Calculated properties

[r2SCAN] ZnAlSn₆Ca₄ [P1]: energy of formation = -0.45 eV/atom
[N12] In₂Cu₃Sc₂ [R-3m]: volume = 18.0 Å³/atom
[r2SCAN] PtTiZr [Imma]: density = 10.36 g/cm³, mean distance to the nearest neighbour = 2.792 Å, lattice constant a = 5.353 Å, lattice constant b = 5.431 Å, lattice constant c = 7.373 Å, mean distance from the Pt site to its 12 nearest neighbours = 2.896 Å
[r2SCAN] delta-SnAu, -2.4% biaxial strain in the (0001) plane (remark: doubtful): energy relative to the unstrained cell = 13.71 meV/atom
[PET-MAD-S 1.6 (machine-learned potential)] ZrTaAlC [P-6m2]: elastic Debye temperature = 455.4 K
[DD-PBE0] Be2RuH6 [Fm-3m]: theoretical band gap = 3.32 eV
[LDA] Pd₂Ta [Immm], +3.6% biaxial strain in the (001) plane: volume = 15.7 Å³/atom; vs experimental value: unstrained Pd2Ta (Immm): volume 15.36 Å³/atom (diffraction)
[PET-OMAD-S (machine-learned potential)] BiTeS [C2/m], +2.4% uniaxial strain along [010]: volume = 30.3 Å³/atom
[EAM (force field)] PtAu [R-3m]: volume = 16.0 Å³/atom
[PBEsol] Al [Pm-3n] (remark: without LO-TO splitting): top optical phonon = 446 cm-1
[r²SCAN+rVV10] HgMnS₂ [Pmc2₁] (remark: not the ground state): energy of formation = -0.69 eV/atom
[r²SCAN+rVV10] TePI [P3m1], on the lattice of TeAsI: theoretical smallest direct gap = 1.064 eV
[PET-MAD-S 1.6 (machine-learned potential)] SnCu₂Mg₄Ge [P-6m2]: energy of formation = -0.03 eV/atom
[r2SCAN] TaAg₃SSe₃ [R3m]: energy of formation = -0.52 eV/atom
[rVV10] VTe₂ [P6₃mc]: volume = 26.9 Å³/atom; vs experimental value: VTe2 (C2/m): volume 24.47 Å³/atom (diffraction)
[PBEsol] BaCaBiTaO6 [Cm]: volume = 14.6 Å³/atom
[PBEsol] ZnHgBeSe₃ [Imm2] (remark: doubtful): static permittivity = 14.7
[r2SCAN] Na2LiOCl [P4/mmm]: lattice constant a = 4.578 Å, lattice constant c = 3.688 Å, density = 2.243 g/cm³, mean distance to the nearest neighbour = 2.241 Å
[PET-OMAD-S (machine-learned potential)] MgTe [R3m]: shear modulus (Hill average) = 10.76 GPa, Young's modulus (Hill average) = 29.48 GPa, elastic constant C11 = 52.96 GPa, elastic constant C12 = 32.55 GPa, elastic constant C13 = 27.28 GPa, elastic constant C33 = 58.73 GPa
[LDA] PbSi₃Ge₈ [P1] (remark: doubtful: it includes the strain energy of another functional's geometry): energy of mixing from PbGe2 and SiGe2 in the Imm2 structure = 19.00 meV/atom
[HSEsol] cubic K₂CsSb: theoretical band gap = 1.49 eV; vs experimental value: band gap 1.0 eV (cubic, AlCu2Mn type, p-type)
[HSE06] Ga₃La₂C [Imm2]: volume = 20.6 Å³/atom
[rVV10] 3R-TaSe2 [R3m], +3% shear strain between [1-100] and [11-20] (remark: without LO-TO splitting): top optical phonon = 237 cm-1
[SevenNet-0 (machine-learned potential)] PbHgCu₂S₄ [I-42m], at 3 GPa: volume = 21.9 Å³/atom